At the PBE+D3(BJ) level, Mo₂SSe₃ (No. 10) shows an E_f of -0.77 eV/atom. At the PET-OMat-S (machine-learned potential) level, HfCoSi (No. 216) (remark: without LO-TO splitting) shows a top zone-centre optical mode of 256 1/cm. At the PET-OMAD-S+D3(BJ) (machine-learned potential) level, an isolated sheet of Sn₂GeSe₆ (No. 162) (1 layer) shows an E_f of -0.15 eV/atom. According to LDA, the (0001) surface of alpha-gallium sesquioxide (No. 167) (4.5 Å film) (remark: doubtful: it includes the strain energy of another functional's geometry) has a surface formation energy of 1.64 J/m^2. At the r²SCAN+D3(BJ) level, cubic perovskite KZnF3 (Pm-3m) shows a calculated band gap of 4.60 eV. Measurements on TiSi2 (Fddd) find a work function of 3.95 eV. At the r2SCAN level, the (001) surface of C49 TiSi2 (Cmcm) (5.3 Å film) shows a work function φ of 4.50 eV. Experimentally, CaO (Fm-3m) has a volume of 13.94 Å³/atom (298 K, diffraction). At the LDA level, burnt lime shows a mean atomic volume of 13.2 Å3/atom. According to HSE06, Zn₆AlGa₃O₁₂ (No. 6) (remark: doubtful: it includes the strain energy of another functional's geometry) has an excess enthalpy over a mechanical mixture of R3m Zn₃Ga₂O₆ and R3m Zn₃Al₂O₆ of 14.62 meV/atom. As measured, SiO2 (amorphous) has an electron affinity of 0.9 eV (298 K). According to LDA, the (100) surface of alpha-cristobalite silicon(IV) oxide (7.6 Å film) has an electron affinity χ of 2.07 eV. According to PET-OMAD-S (machine-learned potential), RuCuAl₄ (No. 123) has a lowest zone-center optical phonon frequency (negative if imaginary) of 129.2 1/cm. According to optB88-vdW, neutral V_Sb in Ge₂InSbTe₅ (No. 156) (36-atom cell) (remark: doubtful) has an electronic DOS in a window of about ±0.4 eV centered on the Fermi energy of 0.315 states/eV per atom. At the r2SCAN level, neutral V_Sb in Y₄Bi₃Sb (No. 221) (32-atom cell, from the pure elements) shows a defect formation energy of 3.75 eV. At the SevenNet-0 (machine-learned potential) level, neutral V_Ti in TiNbO₄ (No. 65) (24-atom cell, from the pure elements) shows a defect formation energy of 4.77 eV. According to MACE-MPA-0 (machine-learned potential), Al₄NAs₂Sb (No. 25) (remark: doubtful: it relaxed to a cell whose proportions differ from the given one's by over 8%) has a mean atomic volume of 20.5 Å3/atom. At the PET-MAD-S 1.6 (machine-learned potential) level, the (0001) surface of hexagonal close-packed elemental rhodium (8.8 Å film) shows a surface formation energy of 2.33 J/m^2. At the SevenNet-0 (machine-learned potential) level, Al₃GaO₆ (No. 146) shows a mean atomic volume of 9.1 Å3/atom. At the LDA level, the (100) surface of MgZr2TiBi2 (Immm) (6.3 Å film) (remark: doubtful: it includes the strain energy of another functional's geometry) shows a surface formation energy of 1.25 J/m^2. At the r2SCAN level, Be₂Pb₂As₃P (No. 160) shows an electronic DOS in a window of about ±0.4 eV centered on the Fermi energy of 0.095 states/eV per atom. At the LDA level, PdCoIr2Si8 (Cmmm) shows a calculated band gap of 0.00 eV. According to WC, the (112̄0) surface of Zn₅Se₂Te₃ (No. 160) (8.5 Å film) has an E_vac − E_VBM of 5.41 eV. As measured, TiO2 (anatase, I41/amd) has a mean surface energy of 0.7 J/m². At the PBEsol level, the (110) surface of anatase titanium(IV) oxide (No. 141) (9.3 Å film) shows a surface formation energy of 1.28 J/m^2. According to PBE, the (110) surface of zinc-blende GaN (F-43m) (8.0 Å film) has an average nearest-neighbour interatomic distance of 1.922 Å, a geometric slab thickness excluding atomic radii of 6.508 Å and a minimum distance between any two atoms of 1.862 Å. At the r²SCAN+rVV10 level, L12 VIr₃ shows an electronic DOS in a window of about ±0.4 eV centered on the Fermi energy of 0.581 states/eV per atom. At the PBE level, Cr2V2O7 (C2/m) shows a largest on-site spin moment of 2.475 Bohr magnetons. At the PBE0@PBE level, Bi2Sb2STe2Se3 (Pm) shows a calculated band gap of 1.09 eV. When GaSe (R3m) is measured, the band gap is 2.0 eV. At the HSE06@PBE level, 3R-gallium monoselenide shows a calculated band gap of 1.70 eV. At the PBE level, the (100) surface of AgCu₂AuSn₂ (No. 107) (4.2 Å film) shows a surface formation energy of 0.69 J/m^2. According to PET-MAD-S 1.6 (machine-learned potential), TiNbInC (No. 187) has a mean atomic volume of 15.3 Å3/atom. At the r²SCAN+D4 level, Se substituting for I (site 1 of 2) in 4H-CdI2 (P63mc) (1 in 16) (remark: doubtful) shows a total spin moment per cell of 1 Bohr magnetons. At the PBE level, the (101̄0) surface of AuAgSn₂ (No. 164) (14.9 Å film) shows a calculated band gap of 0.00 eV. According to PBE+D3(BJ), an isolated sheet of Ge₂MoCrTe₆ (No. 146) (1 layer) has a cleavage energy of 0.48 J/m^2. At the PET-MAD-S 1.6 (machine-learned potential) level, the (100) surface of PtPdSi₂ (No. 31) (5.3 Å film) shows a surface formation energy of 1.51 J/m^2.